Benchmark for C14 ZrMn2 (P63/mmc)

Formation energy
- calculated, SevenNet-l3i5 (machine-learned potential): -0.22 eV/atom
- calculated, DFT-PBE: -0.171 eV/atom
- calculated, MACE-MPA-0 (machine-learned potential): -0.232 eV/atom
- calculated, DFT-PBEsol: -0.231 eV/atom
- calculated, DFT (LDA): -0.229 eV/atom
- calculated, BEEF-vdW: -0.198 eV/atom
- calculated, SevenNet-0 (machine-learned potential): -0.199 eV/atom
- calculated, PET-OMat-S (machine-learned potential): -0.241 eV/atom
- experiment: -66.6 kJ/mol, or -0.2301 eV/atom (formation enthalpy, high-temperature drop calorimetry)
- experiment: -74.1 kJ/mol, or -0.256 eV/atom (formation enthalpy, powder, high-temperature direct synthesis calorimetry)

Lattice constant a
- calculated, DFT (LDA): 4.806 Å
- calculated, DFT-PBEsol: 4.857 Å
- experiment: 5.039 Å (hexagonal)
- experiment: 5.03 Å (MgZn2 type (C14))
- experiment: 5.04 Å (C14)
- experiment: 5.016 Å (C14, X-ray diffraction)

Lattice constant c
- calculated, DFT (LDA): 8.013 Å
- calculated, DFT-PBEsol: 8.095 Å
- experiment: 8.279 Å (MgZn2 type (C14))
- experiment: 8.22 Å (MgZn2 type (C14))
- experiment: 8.25 Å (C14, X-ray diffraction)
- experiment: 8.276 Å